* trigonal BaCuVF6 [P-31c]: r2SCAN meta-GGA magnetic moment 0.22 μB/atom
* K3MoI6 [Fm-3m], on the lattice of K3MoBr6: r2SCAN meta-GGA magnetic moment 0.30 μB/atom
* HfV2Au4Si4 [Immm]: DFT (PBE) magnetic moment 0.00 μB/atom
* CrCo2Ge Heusler alloy, at 8 gigapascals: r2SCAN meta-GGA magnetic moment 1.00 μB/atom
* cubic CuSO4 [F-43m]: DFT-LDA magnetic moment 0.17 μB/atom
* cubic Ni3Pd [Fm-3m]: DFT (PBEsol) magnetic moment 0.54 μB/atom [experiment: Ni0.75Pd0.25 (alloy, Fm-3m): saturation moment per atom 0.59 μB]
* tetragonal LaFePtGe2 [I-4m2], +3% biaxial (001) strain at constant perpendicular cell length: DFT (PBE) magnetic moment 0.51 μB/atom
* V4FeS8 [F-43m]: DFT (PBEsol) magnetic moment 0.35 μB/atom
* monoclinic FeCo2Te4 [C2/m], at 2.5 gigapascals: DFT (PBE) magnetic moment 0.16 μB/atom
* Au2NiFeF7 [Imma]: PBE+U magnetic moment 0.27 μB/atom
* orthorhombic Co5Pd3Pb2Ge2 [Pmm2], at 4.5 gigapascals: r2SCAN meta-GGA magnetic moment 0.55 μB/atom
* tetragonal CrNbO4 [I-4m2]: DFT-LDA magnetic moment 0.49 μB/atom